DFT-PBE run on α-LiAlO2 finished: lowest zone-centre optic mode frequency (negative when imaginary) = 235.8 cm-1, orientationally averaged electronic relative permittivity εr,∞ = 3.096, long-wavelength index of refraction (isotropic average) = 1.760, signed birefringence (nε − nω) = -0.057; vs experiment: LiAlO2 (orthorhombic, Pna21): refractive index 1.604 (at 589 nm, least principal value)
PBE+D3 run on BaFI [F-43m] finished: calculated bandgap energy = 4.7 eV
MACE-MPA-0 (machine-learned potential) run on Ge4S2SeTe [I-4m2] finished: lowest zone-centre optic mode frequency (negative when imaginary) = -112.5 cm-1
DFT (LDA) run on VWN2 [R-3m, no. 166], external pressure of 20 GPa (remark: doubtful) finished: DOS near EF (about ±0.2 eV) = 0.721 states/eV per atom, Fermi-surface average of vF = 3.836 10⁵ m/s
GLLB-SC run on InGaS2, sheet, -0.5% uniaxial strain along a shortest lattice vector finished: calculated Eg^dir = 3.344 eV
DFT-PBEsol run on rutile-type CrO2 finished: length of lattice vector a = 4.396 Å, lattice parameter c = 2.890 Å, calculated density = 4.994 g/cm3, mean nearest-neighbour (NN) spacing = 1.886 Å, shortest O–neighbor distance in the first coordination shell = 1.886 Å, largest O–ligand distance in the first coordination shell = 1.893 Å; vs experiment: a = 4.421, c = 2.917 Å (diffraction), density 4.8 g/cm³ (powder)
DFT-PBEsol run on In2PBi [R3m, no. 160], under uniaxial strain of -0.8% in the [11-20] direction finished: volume per atom = 31 Å^3/atom
PET-OMat-S (machine-learned potential) run on AgAu2N [P4/mmm, no. 123], (001) in-plane biaxial strain of +1%, no out-of-plane cell relaxation (remark: without LO-TO splitting) finished: highest optical phonon frequency at Γ = 440 cm-1
PET-OMat-S (machine-learned potential) run on CaCdSn2 [P4/mmm, no. 123], under biaxial strain of +1.2% in the (001) plane finished: E_strain = 1.793 meV per atom, mean biaxial stress (tension positive) = 0.844 GPa
rVV10 run on HfZrSe4, 2D sheet, +1% uniaxial strain along the shortest lattice vector finished: conduction band minimum below the vacuum level = 5.1 eV
DFT-PBEsol run on KSrFe4As4 [C2/m, no. 12], +1% axial strain along [001] at fixed cross-section finished: mean nearest-neighbour (NN) spacing = 2.490 Å, shortest K–neighbor distance in the first coordination shell = 3.277 Å, largest K–ligand distance in the first coordination shell = 3.873 Å
PET-MAD-S 1.6 (machine-learned potential) run on SnTe2 [Fd-3m, no. 227], under biaxial strain of +1.5% in the (001) plane finished: volume per atom = 34 Å^3/atom
DFT-PBE run on Al2Ga2SiO8 [C2/m, no. 12] finished: calculated Eg^dir = 3.517 eV
PET-OMat-S (machine-learned potential) run on WMoO6 [Pmm2, no. 25] finished: volume per atom = 14 Å^3/atom
HSE06@PBE run on Hf3S5Te, 2D sheet finished: IP = 6.3 eV
PET-MAD-S 1.6 (machine-learned potential) run on Sn5Ge2Si3 [R3m], -1.5% uniaxial strain along [0001] finished: volume per atom = 28 Å^3/atom
GW (G0W0 from PBE) run on InGaAl2N4 [Pm, no. 6] finished: calculated bandgap energy = 2.8 eV
GLLB-SC run on MoWSSe3 [P3m1], +3% uniaxial strain along [0001], other dimensions held (remark: doubtful) finished: harmonic mean of the directional hole effective masses = 0.651 m₀
DFT-PBEsol run on MnB2 [P6/mmm, no. 191], under biaxial strain of +0.8% in the (0001) plane finished: length of lattice vector a = 3.012 Å, lattice parameter c = 2.867 Å, calculated density = 5.645 g/cm3, mean nearest-neighbour (NN) spacing = 1.910 Å, shortest Mn–neighbor distance in the first coordination shell = 2.254 Å, largest Mn–ligand distance in the first coordination shell = 2.254 Å; vs experiment: unstrained MnB2 (P6/mmm): a = 3.009, c = 3.039 Å, density 5.344 g/cm³ (X-ray)
DFT-PBE run on Ba4BiSb [Cmmm] finished: DOS near EF (about ±0.4 eV) = 0.615 states/eV per atom, total-energy difference E − E(ordered I4mm) = 0.303 meV per atom
DFT-r2SCAN run on SrCd2Sb2 [P-3m1, no. 164] finished: calculated density = 5.976 g/cm3, mean nearest-neighbour (NN) spacing = 2.994 Å, length of lattice vector a = 4.755 Å, lattice parameter c = 7.890 Å, mean distance between the cadmium site and the 4 closest atoms = 2.920 Å; vs experiment: a = 4.709, c = 7.822 Å (diffraction)
DFT-PBEsol run on TaTi3Si4 [Pmmm, no. 47] finished: formation energy = -0.5 eV/atom
DFT-PBEsol run on Re6CdGeC2 [P4/mmm, no. 123] finished: calculated bandgap energy = 0.0 eV
PBE+D3(BJ) run on CsSb2Se4 [P-1, no. 2] finished: harmonic mean of the directional hole effective masses = 0.608 m₀
DFT-PBE run on Zr4MoN5 [R-3m, no. 166], lattice fixed to that of Ti4MoN5 (remark: doubtful) finished: DOS near EF (about ±0.2 eV) = 0.323 states/eV per atom
PET-MAD-S 1.6 (machine-learned potential) run on ZrTa3Si2 [Pmc2_1, no. 26] finished: bulk modulus B = 162 GPa
DFT-r2SCAN run on Rb3Sb2Cl9 [P321, no. 150], lattice fixed to that of Cs3Sb2Cl9 finished: electron effective mass m* = 0.95 m₀
DFT-PBE run on PrTiO2S [P4/mmm, no. 123] (remark: not the ground state) finished: formation energy = -2.5 eV/atom
r2SCAN+D3(BJ) run on In3PAsSb [Cm, no. 8], under biaxial strain of +2.25% in the (001) plane (remark: doubtful: the gap is so narrow that the bands may be crossed or inverted) finished: calculated bandgap energy = 0.1 eV
SevenNet-l3i5 (machine-learned potential) run on InGa2AlS6 [R3, no. 146] finished: formation energy = -0.6 eV/atom
PBE0@PBE run on InGa2AlO6 [R3, no. 146] finished: calculated bandgap energy = 5.1 eV
DFT-r2SCAN run on WC-type NbN finished: formation energy = -1.3 eV/atom; vs experiment: NbN (phase not stated): formation enthalpy -1.22 eV/atom (298 K)